Computed values

BaSc2O2 [I4/mmm]
functional: BLYP
bulk modulus: 39 GPa

rhombohedral Ba₂SeTe [R3̄m]
functional: r2SCAN0
volume: 39.9 Å³/atom

monoclinic bismuth tetratitanate (Bi₂Ti₄O₁₁) [C2/m], [010] axis strained by +1%, remaining dimensions unchanged
functional: HSE12
computed smallest direct gap: 4.435 eV

Pt4AgCu5 [Pmmm]
functional: EAM (force field)
volume: 13.1 Å³/atom

triclinic Al₃GaO₄ [P1]
functional: GW (G0W0@HSE06)
computed band gap: 4.47 eV

tetragonal Ba₄SSe₃ [P4/mmm]
functional: PET-OMAD-S (machine-learned potential)
volume: 34.5 Å³/atom

cubic Ce₃CoSn [Pm3̄m]
functional: PBEsol
lowest optical phonon at the zone centre (negative if imaginary): 56.85 cm⁻¹

rhombohedral SnCd₄SeTe₄ [R3m]
functional: r²SCAN
density: 5.386 g/cm³
mean distance to the nearest neighbour: 2.812 Å
lattice constant a: 4.566 Å
lattice constant c: 59.33 Å
mean distance from the Sn site to its 4 nearest neighbours: 3.115 Å

tetragonal La₃MgN [P4/mmm], in the La₃ZnN lattice
functional: r²SCAN
density of states within about 0.2 eV of the Fermi level: 0.763 states/eV per atom
Drude plasma energy (mean over directions): 4.142 eV
Drude plasma energy (in the basal plane): 4.462 eV
Drude plasma energy (along c): 3.411 eV
resistivity times mean free path, ρλ (mean over directions): 13.49 10⁻¹⁶ Ω m²
resistivity times mean free path, ρλ (in the basal plane): 11.35 10⁻¹⁶ Ω m²

rhombohedral IGZO (InGaZnO₄) [R3m], -1% [0001] uniaxial strain
functional: PBEsol
energy relative to the unstrained cell: 0.650 meV/atom
uniaxial stress, positive in tension: -1.756 GPa

tetragonal Ba₂MgS₂BrCl [I4mm]
functional: PBEsol
volume: 27.6 Å³/atom

monoclinic CdPb₃Se₂STe [Cm], in the CdHg₃Se₂STe lattice
functional: r²SCAN
remark: without LO-TO splitting
highest zone-center phonon: 253 cm-1

orthorhombic Fr₄AgBr₃ [Cmmm]
functional: PBEsol
volume: 50.1 Å³/atom

tetragonal CsNaOsO₄ [I4̄], in the RbNaOsO₄ lattice
functional: PBEsol
remark: without LO-TO splitting
highest zone-center phonon: 893 cm-1

orthorhombic strontium hafnate (SrHfO₃) [Cmcm]
functional: HSE06
formation energy: -3.35 eV/atom
expt.: SrHfO3 (Pnma): formation enthalpy -1784 kJ/mol (298 K, Kubaschewski's thermochemical tables)

Mg3NBi [Pm-3m], at 15 GPa
functional: LDA
computed band gap: 0.94 eV

orthorhombic Al₄PAs₃ [Amm2]
functional: HSE06
computed smallest direct gap: 2.100 eV

monoclinic Rb₂GeF₂Cl₄ [C2/m]
functional: WC
electron effective mass: 0.84 m_e

cubic La₇In [Fm3̄m], +4.5% [110] uniaxial strain
functional: PET-MAD-S 1.6 (machine-learned potential)
remark: doubtful: this method may have relaxed the cell to another structure than the given one
lowest optical phonon at the zone centre (negative if imaginary): -38.78 cm⁻¹

tetragonal AgAl₃Sb₂Te₂ [P4̄m2]
functional: PBEsol
remark: doubtful
mean electronic relative permittivity: 10.83
mean lattice thermal conductivity at 300 K: 4.366 W/(m K)
lattice thermal conductivity across the c axis at 300 K: 5.464 W/(m K)
lattice thermal conductivity along the c axis at 300 K: 2.171 W/(m K)
mean lattice thermal conductivity at 300 K with a single isotope of each element: 4.415 W/(m K)
long-wavelength refractive index (mean over directions): 3.291

orthorhombic SrPbHf₂O₆ [Imm2]
functional: LDA
electron effective mass: 0.48 m_e

orthorhombic V₅Cu [Cmmm]
functional: LDA
density of states within about 0.2 eV of the Fermi level: 1.190 states/eV per atom

rhombohedral BaS₂O₆ [R3], in the CaS₂O₆ lattice
functional: SevenNet-0+D3(BJ) (machine-learned potential)
remark: without LO-TO splitting
highest zone-center phonon: 1185 cm-1

tetragonal CaCdF₄ [I4₁/amd]
functional: PBEsol
volume: 13.2 Å³/atom

SrMg3SnN4 [Cm]
functional: WC
electron effective mass: 0.17 m_e

tetragonal BaAlSiF [P4/nmm]
functional: PET-MAD-S 1.6 (machine-learned potential)
elastic constant C44: 36.75 GPa
Poisson's ratio (Hill average): 0.245
longitudinal speed of sound in a polycrystal: 4.863 km/s
transverse speed of sound in a polycrystal: 2.825 km/s
elastic Debye temperature: 334.3 K

trigonal Hf₂VSe₄Te₂ [P3m1]
functional: rVV10
formation energy: -0.89 eV/atom

tetragonal LaZrAs [P4/nmm]
functional: PBEsol
density of states within about 0.2 eV of the Fermi level: 0.807 states/eV per atom
shear modulus (Hill average): 28.76 GPa
Young's modulus (Hill average): 77.43 GPa
elastic constant C11: 115.9 GPa
elastic constant C12: 83.49 GPa
elastic constant C13: 55.68 GPa

L12 TaCo₃ [Pm3̄m]
functional: WC
density of states within about 0.4 eV of the Fermi level: 1.072 states/eV per atom

tetragonal Ga₄Al₂Sb₃As₃ [P4̄m2]
functional: PET-OMat-S (machine-learned potential)
remark: without LO-TO splitting
highest zone-center phonon: 343 cm-1

monoclinic gallium monochloride (GaCl) [C2/m], sheared by +2.4% between the [100] and [010] axes
functional: r2SCAN+rVV10
computed smallest direct gap: 0.881 eV

rhombohedral Ca₂CuB [R3m]
functional: PBEsol
computed band gap: 0.00 eV